Computed values

[r²SCAN] Cd₂Re₂O₉ (space group P1): volume = 15.2 Å³ per atom
[r2SCAN+U] O3-NaCrO₂ (space group R-3m): volume = 10.2 Å³ per atom
[r²SCAN] YRh₂Si₂ (space group I4/mmm): volume = 16.2 Å³ per atom
[r2SCAN+rVV10] AgI (space group Fm-3m): volume = 27.9 Å³ per atom [lab value: AgI (P6mm): volume = 34.45 Å³/atom (diffraction)]
[r²SCAN] orthorhombic Ag₂SO₄: volume = 13.7 Å³ per atom [lab value: volume = 13.40 Å³/atom (diffraction)]
[r2SCAN+rVV10] RbMo₂SbO₈ (space group Pcca): volume = 16.0 Å³ per atom
[r2SCAN+rVV10] CsNaPdP₂ (space group Cmcm): volume = 27.2 Å³ per atom
[r²SCAN] AuAlSe2 (space group Ibam): volume = 25.4 Å³ per atom
[r2SCAN+rVV10] Cs₃Li₂GeAs₃ (space group R32): volume = 31.4 Å³ per atom
[r²SCAN] Ta₂CP (space group P6₃/mmc): volume = 13.5 Å³ per atom
[r2SCAN+rVV10] CsSnI₂Cl (space group Pnma): volume = 41.2 Å³ per atom
[HSE] LaTaON₂ (space group Imma): volume = 13.1 Å³ per atom
[r²SCAN] Fe3NiN (space group Pm-3m): volume = 10.7 Å³ per atom
[r2SCAN+rVV10] Zn₄SbTe₂Br (space group I-4): volume = 28.1 Å³ per atom
[r²SCAN] LiPtH₂ (space group I4₁/amd): volume = 8.4 Å³ per atom
[DFT-LDA] ScCo2Si2 (space group I4/mmm): volume = 12.9 Å³ per atom